Calculated properties

r²SCAN predicts that KLiSnN₂ (P-4m2, No. 115) (under biaxial strain of +0.5% in the (100) plane) has a calculated minimum direct band gap of 0.981 eV. HSE06@PBE gives MgZn₂O₃ (P3m1, No. 156) a calculated minimum direct band gap of 2.872 eV. As measured, MgZn2O3 (alloy, P63mc) has a band gap of 3.99 eV (film, optical transmission). LDA gives a two-dimensional (2D) nanosheet of SnPtSe₄ (uniaxial strain of -1.2% in the sheet plane, transverse to the shortest primitive vector) a calculated minimum direct band gap of 1.195 eV. SCAN predicts that LaYS3 (P3m1) has a calculated minimum direct band gap of 2.520 eV. As measured, LaYS3 (P21/m) has a band gap of 2.0 eV (at an unstated temperature). rev-vdW-DF2 gives ordered Sn₀.₂₅Ge₀.₇₅Se₀.₇₅Te₀.₂₅ (Pm, No. 6) (+0.75% axial strain in the [010] direction) a calculated minimum direct band gap of 0.594 eV. PBE+D3(BJ) predicts that a two-dimensional (2D) nanosheet of BiSbS₃ has a calculated minimum direct band gap of 0.998 eV. HSE06@PBE predicts that Al4O5 (Cmcm) (at 10 GPa) has a calculated minimum direct band gap of 1.546 eV. PBE+D3(BJ) predicts that Mg2Br3I (P3m1) has a calculated minimum direct band gap of 3.028 eV. B3LYP predicts that LiCa₂YTi₄O₁₂ (I4/mmm, No. 139) (at 4 GPa) has a calculated minimum direct band gap of 3.863 eV. PBE gives ordered Cd₀.₅Hg₀.₂₅Zn₀.₂₅Se (P3m1, No. 156) (remark: doubtful: the gap is so narrow that the bands may be crossed or inverted) a calculated minimum direct band gap of 0.058 eV. PBEsol gives Mg3ZnCd2S3Se3 (Cm) (-1.5% uniaxial strain along [010]) a calculated minimum direct band gap of 1.557 eV. revPBE+D3(BJ) predicts that PbSnPBi (R3m, No. 160) (remark: doubtful: the gap is so narrow that the bands may be crossed or inverted) has a calculated minimum direct band gap of 0.220 eV. PBE0 gives tetragonal PbTiO₃ a calculated minimum direct band gap of 4.616 eV. GW (G₀W₀@PBE) predicts that wurtzite CdTe (P6₃mc, No. 186) has a calculated minimum direct band gap of 1.443 eV. Experimentally, CdTe (P63mc) has a band gap of 1.47 eV (film, UV-Vis absorption). HSEsol predicts that TlPbI₃ (Pm-3m, No. 221) has a calculated minimum direct band gap of 1.843 eV. Measurements on TlPbI3 (Cmcm) find a band gap of 2.3 eV. LDA predicts that In2S3 (R-3c) (+3% biaxial strain in the (11-20) plane) has a calculated minimum direct band gap of 0.315 eV. Measurements on unstrained In2S3 (β, I41/amd) find a smallest direct gap of 2.03 eV (300 K, optical).